Simulation summary

GeGa2Te4 (R-3m), +2.4% biaxial strain in the (0001) plane / DFT (LDA) / average volume per atom 26.0 Å³/atom
δ′-NbN (P63/mmc, #194) / PET-OMat-S (machine-learned potential) / E − E_rocksalt -171.0 meV atom⁻¹
Ba3Sn2 (P43212, #96) / DFT (LDA) / formation energy from the elements -0.73 eV per atom
NaMn3Ru4O12 (Im-3) / PBE+U / formation energy from the elements -1.67 eV per atom
Sr2TiSnO6 (I4/m, #87), uniaxially strained by +1.5% along [001] / DFT-PBEsol (remark: doubtful) / hole effective mass (harmonic mean over directions) 1.808 m₀
NbNiSi2 (I-4m2, #119), same cell size and shape as NbNiAl2 / DFT-PBE / calculated VBM–CBM gap 0.00 eV
HgCd3S3Se (P3m1) / PET-OMat-S (machine-learned potential) / shear modulus (VRH average) 16.53 GPa / Young's modulus (Voigt–Reuss–Hill average) 44.70 GPa / elastic constant C11 73.39 GPa / elastic constant C12 41.94 GPa / elastic constant C13 35.01 GPa / elastic constant C33 81.67 GPa
Rb2S (Pnma, #62) / DFT-PBE / calculated VBM–CBM gap 1.88 eV
InGa2AlSb4 (Pmm2), -2.25% biaxial strain in the (100) plane, other dimensions held / DFT-r2SCAN / calculated direct band gap 0.756 eV
ordered Sn0.5Ge1.5SiN4 (Pm, #6) / MACE-MPA-0 (machine-learned potential) / shear modulus (VRH average) 66.81 GPa / Young's modulus (Voigt–Reuss–Hill average) 176.3 GPa / Voigt-Reuss-Hill Poisson ratio ν_VRH 0.319 / estimated Vickers hardness (empirical correlation) 10.09 GPa / longitudinal wave velocity of the polycrystalline aggregate 7.280 km/s / speed of sound (shear waves, polycrystal) 3.750 km/s
Fe2Co3Ni3 (Pmc21, #26), sheared by +1.8% between the [001] and [010] axes / DFT-PBEsol / magnetization M 1.46 Bohr magnetons per atom
Sn2CSi2 (R3m, #160) / SevenNet-0 (machine-learned potential) / formation energy from the elements 0.63 eV per atom
ZnO / DFT (LDA) / average volume per atom 11.5 Å³/atom; vs lab value: volume = 11.90 Å³/atom (293 K, diffraction)
InGa3O6 (R3) / DFT (LDA) / lattice parameter along the a axis 5.090 angstrom / c 13.56 angstrom / density 6.877 g/cm^3 / average nearest-neighbor distance 1.940 angstrom / shortest O–X distance (X in the first shell) 1.914 angstrom / largest O–ligand distance in the first coordination shell 2.248 angstrom
CaCdAsI (Pmm2), +3% uniaxial strain along [001], other dimensions held / GLLB-SC / calculated direct band gap 2.447 eV
O3-NaScO2 (R-3m) / mBJ / calculated direct band gap 6.065 eV
NiTi austenite / DFT-PBE / formation energy from the elements -0.35 eV per atom; vs lab value: formation enthalpy = -67.7 kJ/mol (B2, 298.15 K, calorimetry)
SiGe (P21/m) / DFT-r2SCAN / average volume per atom 21.5 Å³/atom
Ba5V3Cr2O15 (Cm) / PBE+U / magnetization M 0.28 Bohr magnetons per atom
tetragonal BaTiO3 (P4mm), -0.5% biaxial strain in the (001) plane / DFT-PBEsol / strain along the (001) plane normal 0.692 %
PtCd4 (P4/nbm, #125) / MACE-MPA-0 (machine-learned potential) (remark: without LO-TO splitting) / highest-frequency Γ mode without LO–TO splitting 136 1/cm
InScO3 (R3c) / revPBE / electron effective mass m* 0.40 m₀
ordered SnS0.5Se0.5 (R-3m, #166) / PET-OMat-S (machine-learned potential) / incompressibility 51 GPa
Y3Co2Ge2 (Pbcm, #57) / DFT-PBE / maximum site-projected spin moment 0.000 μB
Ag2S (Cmcm) / DFT-PBEsol / lowest zone-center optical phonon frequency (negative if imaginary) 30.04 1/cm
quartz (SiO2) (P3221, #154), uniaxially strained by -1.2% along [0001] / HSE06@PBE / calculated VBM–CBM gap 7.55 eV; vs lab value: unstrained SiO2 (α-quartz, P3121): band gap = 8.9 eV
CuGaO2 (R3m) / DFT (LDA) / formation energy from the elements -1.25 eV per atom
NiAs-type PtSb (P63/mmc), +2% biaxial strain in the (0001) plane, other dimensions held / DFT-r2SCAN / calculated VBM–CBM gap 0.00 eV; vs lab value: unstrained PtSb (B8_1, P63/mmc): band gap = 0 eV (a metal, no gap)
Zr4C3N (Pm-3m, #221), same cell size and shape as Ti4C3N / DFT-PBEsol (remark: doubtful) / DOS near E_F (about ±0.2 eV) 0.167 states/eV per atom
Nb2Ru3Ag (R-3m, #166) / PET-OMat-S (machine-learned potential) / elastic constant C44 77.45 GPa / Voigt-Reuss-Hill Poisson ratio ν_VRH 0.337 / longitudinal wave velocity of the polycrystalline aggregate 5.577 km/s / speed of sound (shear waves, polycrystal) 2.762 km/s / Debye temperature Θ_D from the average sound velocity 365.3 K
Sr2LaNbO6 (P4/mmm) / DFT-PBEsol / calculated VBM–CBM gap 0.00 eV
CrW2CN2 (Amm2, #38) / DFT (LDA) / DOS near E_F (about ±0.2 eV) 0.433 states/eV per atom